First-principles data

formula, symmetry, case, method, remark, result, measured
Ga2Te5 (1 0 0), "I4/m, #87", 7.9 Å thick film, r2SCAN+D3(BJ), -, conduction band minimum below the vacuum level 4.09 eV, -
NiAl, R-3m, "(10-10) surface, 4.7 Å film", r²SCAN, doubtful: it includes the strain energy of another functional's geometry, surface energy per unit area 1.54 J m⁻², -
InGa5P3Sb2As, Pm, -, PBE+SOC, doubtful: it includes the strain energy of another functional's geometry, mixing energy relative to InGa5P3As3 and InGa5P3Sb3 in the Pm structure 2.929 meV per atom, -
Re2MoO9, Cmmm, "neutral Re vacancy, 24-atom cell", GGA-PBEsol, -, mean radial displacement of the defect's first coordination shell (positive outward) -0.143 angstrom; maximum host-atom displacement 0.686 angstrom, -
SnO2, P3221, "(0001) surface, 12.8 Å film", GGA-PBE, -, conduction band minimum below the vacuum level 5.90 eV, SnO2 (P42/mnm): electron affinity 4.9 eV
In3Al2GaAs3Sb3, Cm, -, SCAN, doubtful: it includes the strain energy of another functional's geometry, ΔH_f -0.22 eV/atom, -
ordered In0.5Ga0.5S, "P63mc, #186", "nanosheet, N = 4 layers", r2SCAN+D4, -, directionally averaged hole effective mass (harmonic mean) 4.760 mₑ, -
orthorhombic SeSn, "Pnma, #62", "nanosheet, 1 ML", HSE, "doubtful: the k-points may have missed a band edge, or a crossing of bands", calculated E_g 1.49 eV, "SeSn (alpha phase monolayer, staggered black-phosphorus type, Pnma): band gap 2.12 eV (monolayer, film, 4.2 K, scanning tunneling spectroscopy)"